| Formula | Space group | System | Method | Result | observed |
|---|---|---|---|---|---|
| 1T-HfSe2 | P-3m1 | +1.6% uniaxial strain along [11-20] | rSCAN | calculated VBM–CBM gap 0.57 eV | unstrained HfSe2 (CdI2 type, P-3m1): band gap = 1.13 eV (indirect, optical absorption) |
| anatase-type zirconia | - | +3% biaxial strain in (001), no Poisson relaxation | GW (G0W0 from PBE) | calculated Eg (direct) 5.537 eV | unstrained ZrO2 (monoclinic, P21/c): smallest direct gap = 5.3 eV (electron energy loss spectroscopy) |